Benchmark for Ho2SiO4S (Pbcm)

Volume. Experiment gives 13.92 Å³/atom (diffraction). Calculations give 13.68 Å³/atom with DFT-r2SCAN.